| Crystal | Symmetry | Case | Functional | Remark | E_vac − E_VBM [eV] | experiment |
|---|---|---|---|---|---|---|
| CdZnNF(112̄0) | P3m1 | slab thickness = 5.1 Å | PBEsol | - | 4.86 | - |
| Pb₃C₂Ge(112̄0) | P3m1 | slab thickness = 4.0 Å | PBE+D3 | - | 4.51 | - |
| CuPt-ordered Ga₂PAs(112̄0) | - | slab thickness = 4.0 Å | PBE+D3(BJ)+SOC | - | 5.43 | - |
| LiI | - | (110) slab, thickness ~10 Å, Ag replacing the outermost Li atoms | HSE03 | - | 6.36 | - |
| zinc blende AlP(110) | F4̄3m | slab thickness = 17.4 Å | PBE+D3(BJ) | - | 5.68 | - |
| InAl3As4 | Cm | (010) surface, 10.2 Å film | LDA | - | 5.31 | - |
| zinc blende HgSe(110) | - | slab thickness = 11.1 Å | HSE06+D3(BJ) | - | 5.82 | HgSe (F-43m): ionisation energy 5.8 eV (photoelectric threshold) |
| InGaTe5 | I-4 | (100) surface, 15.9 Å film | HSE06@PBE | - | 5.77 | - |
| zinc blende AlAs(110) | F4̄3m | slab thickness = 6.0 Å | r2SCAN | - | 5.60 | AlAs (F-43m): ionisation energy 6 eV |
| Sr₂Ca₂SiGe(100) | Pmn2₁ | slab thickness = 9.8 Å | PW91 | - | 2.88 | - |
| keatite (SiO₂) | P4₃2₁2 | (001) face, slab thickness = 9.1 Å | PBEsol | - | 7.82 | SiO2 (amorphous): ionisation energy 9.4 eV |
| Ag₃In₂BiO₆(010) | C2/m | slab thickness = 15.3 Å | vdW-DF-cx | - | 5.03 | - |
| Si₃Ge₂Sn(112̄0) | P3m1 | 4.1-Å-thick slab passivated with hydrogen | PBE | - | 5.04 | - |
| black orthorhombic CsPbI₃(010) | - | slab thickness = 4.9 Å | PBE | - | 6.05 | CsPbI3 (orthorhombic perovskite, Pnma): ionisation energy 6.25 eV (film, UPS with fitted band onset) |
| ZnAsS(010) | Pnma | slab thickness = 7.4 Å | LDA | - | 4.79 | - |
| PbBrI | R3m | two-dimensional crystal, layer number N = 1 | vdW-DF-cx | doubtful | 6.89 | - |
| In₄Ga₂Se₅S | Cm | two-dimensional crystal, layer number N = 1 | r2SCAN+D4 | doubtful | 6.21 | - |
| HfSnO4 | P21/m | (010) surface, 5.2 Å film | RPBE | - | 5.70 | - |
| In₂WO₆(001) | P4₂/mnm | slab thickness = 9.6 Å | HSE06 | - | 5.80 | - |
| LaLuO₃(112̄0) | P3m1 | slab thickness = 5.6 Å | HSE06@PBE | - | 5.43 | - |
| KBiS2 | R-3m | (11-20) surface, 6.2 Å film | PBE | - | 4.26 | - |
| anatase-type SnO₂(100) | - | slab thickness = 8.0 Å | PBE+D3(BJ) | - | 6.80 | SnO2 (P42/mnm): ionisation energy 7.9 eV |
| RbNaClI | P4mm | (110) surface, 6.5 Å film | HSE06@PBE | - | 6.62 | - |
| Ba₂SnO₄(001) | I4/mmm | slab thickness = 13.4 Å | WC | - | 3.44 | - |